Task: estimate the DFT-r2SCAN result for Ga2RuO6 (space group Pbcn).
Answer: V/N 10.2 Å³ per atom

Q: What does r2SCAN+rVV10 give for NiAs-type chromium monotelluride (space group P6₃/mmc)?
A: The V/N is 23.4 Å³ per atom.
Experiment gives it a volume of 21.31 Å³/atom (diffraction).

Task: estimate the r2SCAN+rVV10 result for orthorhombic CSbTi₃ (space group Pnma).
Answer: V/N 15.0 Å³ per atom

Task: estimate the DFT-r2SCAN result for orthorhombic Co₂ThTl (space group Pmma).
Answer: V/N 19.9 Å³ per atom

Task: estimate the DFT-r2SCAN result for ZrTi2WN6 (space group Pmm2).
Answer: V/N 10.0 Å³ per atom

Q: What does r2SCAN+rVV10 give for monoclinic AgAsCu₂O₄ (space group C2/c)?
A: The V/N is 12.5 Å³ per atom.

Q: What does DFT-r2SCAN give for Ti2Si5 (space group Fddd)?
A: The V/N is 14.0 Å³ per atom.

Task: estimate the DFT-r2SCAN result for orthorhombic cobalt monoboride (space group Cmcm).
Answer: V/N 7.6 Å³ per atom
Measurements on CoB (Pnma) find a volume of 7.86 Å³/atom (diffraction).

Task: estimate the DFT-r2SCAN result for orthorhombic Al₅InMn₃ (space group Amm2).
Answer: V/N 15.8 Å³ per atom

Task: estimate the r2SCAN+rVV10 result for hexagonal Au₃FSe (space group P6₃/mmc).
Answer: V/N 19.5 Å³ per atom

Task: estimate the DFT-r2SCAN result for monoclinic As₄BaGe₂Rh₂ (space group P2₁/c) (non-spin-polarized).
Answer: V/N 21.7 Å³ per atom

Task: estimate the r2SCAN+rVV10 result for monoclinic BiNbO₃ (space group P2₁).
Answer: V/N 15.8 Å³ per atom

Task: estimate the r2SCAN+rVV10 result for trigonal Bi₄C₃Sc (space group P3m1).
Answer: V/N 24.2 Å³ per atom

Q: What does r2SCAN+rVV10 give for Ga3S7 (space group Pc)?
A: The V/N is 23.4 Å³ per atom.

Task: estimate the DFT-r2SCAN result for tetragonal aluminum nitride (space group P4₂/mnm).
Answer: V/N 10.8 Å³ per atom
Experimentally, AlN (P63mc) has a volume of 10.43 Å³/atom (diffraction).

Q: What does DFT-r2SCAN give for triclinic tantalum monofluoride (space group P-1)?
A: The V/N is 15.4 Å³ per atom.

Task: estimate the DFT-r2SCAN result for hexagonal B₄Fe₂Mn₉Th₃ (space group P6/mmm).
Answer: V/N 14.0 Å³ per atom

Task: estimate the DFT-r2SCAN result for monoclinic CaMoO₅Sr (space group P2₁/c).
Answer: V/N 16.1 Å³ per atom

Q: What does DFT-r2SCAN give for Chevrel phase CaMo₆S₈?
A: The V/N is 18.7 Å³ per atom.

Task: estimate the DFT-r2SCAN result for orthorhombic AuCu₂Sn (space group Pmmn).
Answer: V/N 15.7 Å³ per atom

Task: estimate the DFT-r2SCAN result for tetragonal CaKP₄Ru₄ (space group P4/mmm).
Answer: V/N 18.1 Å³ per atom

Q: What does r2SCAN+rVV10 give for monoclinic InS₅TbZr (space group C2/m)?
A: The V/N is 22.2 Å³ per atom.

Q: What does r2SCAN+rVV10 give for orthorhombic AlGaNi₂S₅ (space group Pmc2₁)?
A: The V/N is 17.9 Å³ per atom.

Task: estimate the DFT-PBEsol result for tetragonal As₄MoNb₄ (space group I4/m).
Answer: V/N 17.9 Å³ per atom